First-principles data

[PBEsol] MgO2Zn (space group P3m1): atomic volume = 11.9 Å³/atom
[PET-OMat-S (machine-learned potential)] HfN3TiZr (space group P3m1), +1.6% uniaxial strain along [11-20]: atomic volume = 11.3 Å³/atom
[PET-OMAD-S (machine-learned potential)] S5Ta2 (space group Cmmm), at 3 GPa: atomic volume = 22.9 Å³/atom
[PET-OMat-S (machine-learned potential)] Mg4S2SeTe (space group P2/m): atomic volume = 20.8 Å³/atom
[r2SCAN] NbO4Ta (space group Pmmm), -1.2% uniaxial strain along [010]: atomic volume = 11.7 Å³/atom
[rVV10] AlB3N4 (space group Imm2), at 2 GPa: atomic volume = 9.8 Å³/atom
[PET-OMat-S (machine-learned potential)] NiPd2Pt5Si8 (space group Pm), +1.2% uniaxial strain along [010]: atomic volume = 14.9 Å³/atom
[PET-OMAD-S (machine-learned potential)] fluorite-type Al2Pt (space group Fm-3m), -2% biaxial strain in the (001) plane: atomic volume = 16.8 Å³/atom; vs lab value: unstrained Al2Pt (Fm-3m): volume = 17.20 Å³/atom (diffraction)
[PBE+U] ErLiO8V3 (space group P3m1): atomic volume = 11.4 Å³/atom
[MACE-MPA-0 (machine-learned potential)] CsCl-type FeRh: atomic volume = 13.7 Å³/atom; vs lab value: volume = 13.41 Å³/atom (diffraction)
[SCAN] AsCdClZn (space group P-6m2): atomic volume = 24.5 Å³/atom
[PBEsol] C4Si3Sn (space group P3m1), +1.5% biaxial strain in the (0001) plane: atomic volume = 12.0 Å³/atom
[PBE] RuFe2Ni (space group P4/mmm): atomic volume = 12.3 Å³/atom
[CHGNet 0.3.0 (machine-learned potential)] CoCuP2Y (space group I-4m2), -1.5% uniaxial strain along [001]: atomic volume = 14.5 Å³/atom
[PBEsol] TiWAl (space group Fmm2), -2.4% uniaxial strain along [010]: atomic volume = 15.5 Å³/atom
[r2SCAN] cubic O3PbTi: atomic volume = 12.2 Å³/atom; vs lab value: O3PbTi (P4mm): volume = 12.62 Å³/atom (298 K, diffraction)